orthorhombic bismuth thiophosphate (#73) by B3LYP → cell volume per atom 28 Å^3/atom; vs experiment: volume = 24.13 Å³/atom (diffraction)
lacunar spinel GaV4S8 (#216) by LDA → bulk modulus K 98 GPa; vs experiment: bulk modulus = 116.3 GPa (single crystal, 295 K, single-crystal synchrotron X-ray diffraction in a diamond anvil cell)